{"formula": "CdZn4S3Te2", "sg": "R3m", "case": "-1.5% biaxial strain in the (11-20) plane", "xc": "r2SCAN meta-GGA", "remark": "without LO-TO splitting", "highest zone-center phonon [cm-1]": 339}
{"formula": "BaClHO", "sg": "P6_3mc, #186", "case": "constrained to the BaHOBr lattice", "xc": "r2SCAN+D3(BJ)", "remark": "without LO-TO splitting", "highest zone-center phonon [cm-1]": 3756}
{"formula": "KLa2NbO6", "sg": "C2/m, #12", "case": "+3% equibiaxial strain in (010)", "xc": "r2SCAN meta-GGA", "remark": "without LO-TO splitting", "highest zone-center phonon [cm-1]": 772}
{"formula": "CuHg5", "sg": "P4/mmm, #123", "xc": "PET-MAD-S 1.6 (machine-learned potential)", "remark": "without LO-TO splitting", "highest zone-center phonon [cm-1]": 137}
{"formula": "Br6GaRh", "sg": "C2, #5", "xc": "rVV10", "remark": "without LO-TO splitting", "highest zone-center phonon [cm-1]": 246}
{"formula": "Zr3Ag3Cu2", "sg": "P-62m", "xc": "PET-OMAD-S (machine-learned potential)", "remark": "without LO-TO splitting", "highest zone-center phonon [cm-1]": 219}
{"formula": "Al3AsGa3P5", "sg": "P3m1, #156", "xc": "r2SCAN meta-GGA", "remark": "without LO-TO splitting", "highest zone-center phonon [cm-1]": 472}
{"formula": "RuGaGe", "sg": "F-43m", "xc": "SevenNet-l3i5 (machine-learned potential)", "remark": "without LO-TO splitting", "highest zone-center phonon [cm-1]": 207}
{"formula": "Pb3SeSnTe3", "sg": "P4/mmm, #123", "case": "+3% biaxial (001) strain at constant perpendicular cell length", "xc": "r2SCAN meta-GGA", "remark": "without LO-TO splitting", "highest zone-center phonon [cm-1]": 122}
{"formula": "Hf2N2Se", "sg": "P-3m1, #164", "xc": "r2SCAN meta-GGA", "remark": "without LO-TO splitting", "highest zone-center phonon [cm-1]": 606}
{"formula": "Y2C3N6", "sg": "C2/m", "case": "-1.5% biaxial strain in the (001) plane", "xc": "HISS", "remark": "without LO-TO splitting", "highest zone-center phonon [cm-1]": 2184}
{"formula": "BaO4Sr3", "sg": "Pm-3m, #221", "case": "-1% equibiaxial strain in (001)", "xc": "SevenNet-0 (machine-learned potential)", "remark": "without LO-TO splitting", "highest zone-center phonon [cm-1]": 289}
{"formula": "BGa3P4", "sg": "P-4m2, #115", "xc": "DFT (PBEsol)", "remark": "without LO-TO splitting", "highest zone-center phonon [cm-1]": 636}
{"formula": "HfO7Si2V", "sg": "C2, #5", "xc": "DFT (PBEsol)", "remark": "without LO-TO splitting", "highest zone-center phonon [cm-1]": 1168}
{"formula": "Cd2PbSe3", "sg": "P3m1, #156", "xc": "PET-OMAD-S (machine-learned potential)", "remark": "without LO-TO splitting", "highest zone-center phonon [cm-1]": 191}
{"formula": "Ca3OSi", "sg": "Imma, #74", "case": "+2% equibiaxial strain in (001)", "xc": "HSE06 hybrid DFT", "remark": "without LO-TO splitting", "highest zone-center phonon [cm-1]": 377}
{"formula": "Bi2O7Sr2", "sg": "Imma, #74", "case": "uniaxially strained by -1.6% along [001]", "xc": "DFT (PBEsol)", "remark": "without LO-TO splitting", "highest zone-center phonon [cm-1]": 657}
{"formula": "Al3AsGaSb3", "sg": "Pmm2, #25", "case": "+0.75% equibiaxial strain in (100)", "xc": "HSE06 hybrid DFT", "remark": "without LO-TO splitting", "highest zone-center phonon [cm-1]": 346}
{"formula": "MoNb3Ru2", "sg": "Cmmm, #65", "case": "-0.75% equibiaxial strain in (001)", "xc": "DFT (PBEsol)", "remark": "without LO-TO splitting", "highest zone-center phonon [cm-1]": 261}
{"formula": "Bi2VSbO8", "sg": "I-4", "case": "at 10 GPa", "xc": "DFT (PBEsol)", "remark": "without LO-TO splitting", "highest zone-center phonon [cm-1]": 790}
{"formula": "HfPtAg", "sg": "I4mm", "xc": "MACE-MPA-0 (machine-learned potential)", "remark": "without LO-TO splitting", "highest zone-center phonon [cm-1]": 177}
{"formula": "As4Ca2HfZr", "sg": "P2/m, #10", "xc": "r2SCAN meta-GGA", "remark": "without LO-TO splitting", "highest zone-center phonon [cm-1]": 238}
{"formula": "BiO8SbV2", "sg": "P2, #3", "case": "+3% equibiaxial strain in (100)", "xc": "DFT (PBEsol)", "remark": "without LO-TO splitting", "highest zone-center phonon [cm-1]": 882}
{"formula": "Ba2H2Se", "sg": "I4/mmm, #139", "xc": "HSE06 hybrid DFT", "remark": "without LO-TO splitting", "highest zone-center phonon [cm-1]": 856}
{"formula": "2H-Se2W", "xc": "r2SCAN+rVV10", "remark": "without LO-TO splitting", "highest zone-center phonon [cm-1]": 310, "experiment": "highest zone-centre phonon = 310 cm⁻¹ (resonant Raman scattering)"}
{"formula": "SbSrTi", "sg": "I4/mmm, #139", "case": "+1% equibiaxial strain in (110)", "xc": "HSE06 hybrid DFT", "remark": "without LO-TO splitting", "highest zone-center phonon [cm-1]": 227}
{"formula": "AsCa2KRbSb", "sg": "P4mm, #99", "xc": "r2SCAN meta-GGA", "remark": "without LO-TO splitting", "highest zone-center phonon [cm-1]": 213}
{"formula": "Hf2AgGa", "sg": "Fm-3m", "xc": "DFT (PBEsol)", "remark": "without LO-TO splitting", "highest zone-center phonon [cm-1]": 169}
{"formula": "C2LiLuO6", "sg": "R-3, #148", "xc": "r2SCAN+D4", "remark": "without LO-TO splitting", "highest zone-center phonon [cm-1]": 1450}
{"formula": "H2INa", "sg": "Pmmn, #59", "xc": "r2SCAN+D3(BJ)", "remark": "without LO-TO splitting", "highest zone-center phonon [cm-1]": 4385}
{"formula": "CSiSn2", "sg": "P-6m2, #187", "xc": "SevenNet-l3i5 (machine-learned potential)", "remark": "without LO-TO splitting", "highest zone-center phonon [cm-1]": 449}
{"formula": "Si5GeSn4", "sg": "I-4m2", "case": "at 4 GPa", "xc": "r2SCAN meta-GGA", "remark": "without LO-TO splitting", "highest zone-center phonon [cm-1]": 388}